Simulation summary

PBE+D3 run on AgCdLi₂ (F4̄3m), (100) surface, 11.4 Å film finished: work function Φ = 3.70 eV
r2SCAN meta-GGA run on ThGeO4 (I41/amd) finished: lattice parameter a = 7.259 Å, unit-cell parameter c = 6.555 Å [observed: a = 7.23, c = 6.539 Å (diffraction)]
PET-OMAD-S (machine-learned potential) run on Pd3PtSiGe3 (Imm2) finished: polycrystalline shear modulus in the Voigt-Reuss-Hill approximation = 37.52 GPa, VRH Young's modulus = 103.7 GPa, frequency of the highest optical mode at Γ in the computed cell = 328.1 1/cm, mixing enthalpy with respect to I4mm Pd₄SiGe₃ and I4mm Pt₄SiGe₃ = -1.862 meV per atom, Poisson's ratio (Hill) = 0.382, longitudinal acoustic velocity (polycrystalline average) = 4.345 km s⁻¹
DFT (PBE) run on zinc-blende ClCu, Te_Cl defect, 1 in 16 finished: lattice parameter a = 5.471 Å, doped-site bond distance d_avg, averaged over the 4 nearest neighbours = 2.462 Å, change in cell volume per atom = 2.530 %
PBE+D3(BJ) run on 2H-SnS2 (P-3m1), P substituting for S, under -1.6% of biaxial strain in the (0001) plane, 12.5% P finished: unit-cell parameter c = 5.552 Å, doped-site bond distance d_avg, averaged over the 3 nearest neighbours = 2.582 Å, change in cell volume per atom = -5.898 %
DFT (PBE) run on CoCu₂ (P3̄m1), (0001) surface, 6.3 Å film finished: average nearest-neighbour interatomic distance = 2.520 Å, film thickness (nucleus to nucleus) = 4.174 Å, shortest interatomic distance = 2.520 Å
DFT (PBEsol) run on Na2MoO4 (Fd-3m), neutral Na vacancy, 28-atom cell finished: M_tot per cell = 1 μB, largest atomic spin magnetic moment = 0.089 μB
PBE+D3(BJ) run on AlAs₃GaIn (Imm2) finished: conduction-band effective mass = 0.04 m_e
rev-vdW-DF2 run on WMoSeTe3 (P3m1) finished: lattice parameter a = 3.478 Å, unit-cell parameter c = 13.82 Å
rev-vdW-DF2 run on HfPtS₄ (P2/m), 2D sheet, 1 layer (remark: doubtful: it includes the strain energy of another functional's geometry) finished: formation energy from the elements = -1.02 eV/atom
DFT-LDA run on Cd₅S₃Se₂ (I4̄m2), (100) surface, 8.4 Å film finished: CBM depth below vacuum = 4.53 eV
DFT-LDA run on Ni, (001) surface, 8.7 Å film (remark: doubtful) finished: magnetic moment per atom = 0.64 μ_B/atom
DFT (PBEsol) run on MgSeTeZn (R3m) finished: lattice parameter a = 4.233 Å, unit-cell parameter c = 21.14 Å, calculated density = 4.497 g cm⁻³, average nearest-neighbour interatomic distance = 2.567 Å, mean bond length at the Se site for 4-fold coordination = 2.550 Å, mean bond length at the Te site for 4-fold coordination = 2.683 Å
DFT (PBEsol) run on BaCoFeAs2 (I-4m2), (100) surface, 7.7 Å film (remark: doubtful) finished: surface energy σ = 1.25 J m-2
PBE+D4 run on 15R-SiC (R3m), P substituting for C (site 1 of 5), 1 in 20 (remark: doubtful: it includes the strain energy of another functional's geometry) finished: energy of substitution = 2.55 eV
DFT (PBE) run on N₃Ta₂V (P6̄2m), (101̄1) surface, 4.8 Å film finished: valence band maximum below the vacuum level = 3.98 eV
WC run on Ba₂O₆SnTi (Fm3̄m), Hf_Sn defect, 1 in 4 (remark: doubtful: it includes the strain energy of another functional's geometry) finished: energy of substitution = -5.51 eV
PBE0@PBE run on InP, (110) surface, 4.2 Å film finished: theoretical VBM–CBM gap = 3.18 eV [observed: bulk InP (sphalerite, F-43m): band gap = 1.35 eV (at Γ)]
r2SCAN meta-GGA run on KNbO₆PSr (F4̄3m), neutral Sr_K defect, 40-atom cell finished: electronic density of states near the Fermi level (within about 0.4 eV) = 0.454 states/eV per atom
PBEsol+D3 run on InS (P6₃/mmc), 2D sheet, 2 layers finished: CBM depth below vacuum = 4.79 eV
HSE06+D3(BJ)-ATM run on CO₆Si₂ (C2), B_C defect, 25% B finished: theoretical largest gap near EF = 7.181 eV, theoretical gap between the highest occupied and lowest unoccupied levels = 0.749 eV, M_tot per cell = 1 μB, largest atomic spin magnetic moment = 0.229 μB
r2SCAN meta-GGA run on spinel Mg₂O₄Si finished: polycrystalline shear modulus in the Voigt-Reuss-Hill approximation = 131.7 GPa, VRH Young's modulus = 322.7 GPa, elastic modulus C11 = 352.2 GPa, elastic modulus C12 = 117.7 GPa, elastic modulus C44 = 142.3 GPa, Poisson's ratio (Hill) = 0.225 [observed: shear modulus = 119 GPa (ringwoodite), C11 = 327 GPa (single crystal, Brillouin scattering), C12 = 112 GPa (γ, ringwoodite, spinel, 298 K), C44 = 126 GPa (γ, spinel type (ringwoodite)); Mg2O4Si (Pnma): Poisson's ratio = 0.242 (296 K, quoted from Chung); Mg2O4Si (forsterite, Pnma): Young's modulus = 201.39 GPa]
SevenNet-0 (machine-learned potential) run on C₄GeSi₅ (Cm), neutral Ge_Si defect (next to 3 C), 30-atom cell, from the pure elements finished: E_f = 0.92 eV
r²SCAN+D3(BJ) run on Hf₂S₅Se₃Sn₂ (Pm) finished: calculated density = 5.694 g cm⁻³, average nearest-neighbour interatomic distance = 2.574 Å, lattice parameter a = 6.473 Å, lattice parameter b = 3.684 Å, unit-cell parameter c = 12.13 Å, conventional unit cell angle β = 91.15 degrees
DFT (PBEsol) run on AlGa₂O₆Sc (R3) finished: mixing enthalpy with respect to R32 GaAlO₃ and R32 GaScO₃ = 2.860 meV per atom
DFT (PBE) run on Ni3Si (P4/mmm), under +2% of biaxial strain in the (001) plane finished: electronic density of states near the Fermi level (within about 0.4 eV) = 0.531 states/eV per atom
DFT (PBEsol) run on Pt2Mo-type Ni₂V (Immm), (001) surface, 15.0 Å film finished: work function Φ = 5.01 eV
r2SCAN meta-GGA run on Hf₃N₅Zr₂ (R3̄m), neutral V_N defect (next to 6 Zr), 30-atom cell, from the pure elements finished: E_f = 3.48 eV
r2SCAN meta-GGA run on orthorhombic perovskite HfO₃Sr (Pnma), Ta_Hf defect, 1 in 8 (remark: doubtful: the moment doesn't fit the electron count, so bands are partly filled on this k-mesh) finished: M_tot per cell = 0.630 μB, largest atomic spin magnetic moment = 0.175 μB
PET-OMAD-S (machine-learned potential) run on B1 PbSe finished: volume per atom = 28.4 Å3/atom [observed: volume = 28.67 Å³/atom (298 K, diffraction)]
optB88-vdW run on Ca₂MnO₈Ti₂ (C2/m), (110) surface, 15.6 Å film finished: CBM depth below vacuum = 3.72 eV
PET-OMAD-S (machine-learned potential) run on TaSi2 (I4/mmm) finished: volume per atom = 14.4 Å3/atom [observed: TaSi2 (P6422): volume = 14.47 Å³/atom (diffraction)]